compound & case & measured & method & average volume per atom [Å^3/atom] \\
\hline
kesterite-type CZTS & +1% (001) biaxial strain & unstrained Cu2ZnSnS4 (I-4): volume 20.02 Å³/atom (293 K, diffraction) & PET-OMat-S (machine-learned potential) & 20.5 \\